With HSE06 hybrid DFT, we obtain for O6Pb2TiZr (P4mm, tetragonal) a theoretical minimum vertical band gap of 4.166 eV. Calculations on MgIn (P4/mmm) (+2% biaxial strain in the (110) plane) with GGA-PBE yield a DOS near E_F (about ±0.2 eV) of 0.431 states/eV per atom, a mean carrier speed at the Fermi energy of 12.36 10⁵ m/s, an E(ε) − E(0) of 4.583 meV per atom and an average in-plane stress (tensile positive) of 1.540 GPa. With GGA-PBEsol, we obtain for CsF6ScTl2 (I4/m, tetragonal) (at a pressure of 8 GPa) an electron band mass of 0.46 mₑ. With GGA-PBEsol, we obtain for ClIn2P (P-6m2, hexagonal) (at a pressure of 1 GPa) a theoretical VBM–CBM gap of 0.4 eV. Calculations on In2PAs (P-4m2) (+1.2% shear strain between [110] and [001]) with GFN1-xTB (tight binding) yield a frequency of the lowest Γ-point optical mode (negative values denote imaginary frequencies) of 33.27 cm⁻¹. Calculations on a sheet of WTe2 (+1.6% uniaxial strain in its plane, at right angles to a shortest lattice vector, other dimensions held) with HSE06@PBE yield a theoretical minimum vertical band gap of 1.555 eV. With PBE+rVV10L, we obtain for Al2O6PbZr (Imm2, orthorhombic) (-3% equibiaxial strain in (010)) a theoretical VBM–CBM gap of 2.3 eV. Calculations on Mn2AlB2 MAB phase (Cmmm) (-0.5% uniaxial strain along [100]) with GGA-PBE yield a maximum first-shell bond length around aluminum of 2.285 Å and an avg. transverse strain ε_T of 0.175 %. Calculations on ordered MoSe1.25Te0.75 (Pm, monoclinic) with PBE+D3(BJ) (remark: without LO-TO splitting) yield a highest-frequency Γ mode without LO–TO splitting of 331 cm⁻¹. With DFT-LDA, we obtain for AuGaC2O6 (R-3) a volumetric mass density of 6.207 g/cm^3, a mean nearest-neighbour distance of 1.469 Å, a cell parameter a of 4.673 Å, a lattice parameter c of 16.41 Å and an average of the 6 shortest interatomic distances from the Ga site of 1.958 Å. With r2SCAN meta-GGA, we obtain for Ca2MnO8Ti2 (C2/m, monoclinic) (+2% equibiaxial strain in (001)) a magnetic moment per atom of 0.2 Bohr magnetons per atom. With PBEsol+D3(BJ), we obtain for zinc-blende AgBr an electron band mass of 0.16 mₑ. Experiment gives AgBr (Fm-3m) an electron mass of 0.2818 m_e (cyclotron resonance). With MACE-MPA-0 (machine-learned potential), we obtain for CoLa2NiS6 (R-3, rhombohedral) a B_0 of 97 GPa. With GGA-PBE, we obtain for α′-CoFe (uniaxially strained by +1.6% along [001]) a V/N of 12 Å³/atom. When unstrained CoFe (Pm-3m) is measured, the volume is 11.66 Å³/atom (diffraction). Calculations on W3ReS8 (Pmm2) with DFT-LDA yield a DOS near E_F (about ±0.4 eV) of 0.225 states/eV per atom. With LDA+SOC, we obtain for 2H-Se2W (P63/mmc, hexagonal) a theoretical minimum vertical band gap of 1.389 eV. Measurements on Se2W (P63/mmc) find a smallest direct gap of 1.69 eV (as the energy of the A exciton, extrapolated to 0 K, by reflectance contrast spectroscopy, on a flake 20 nm thick).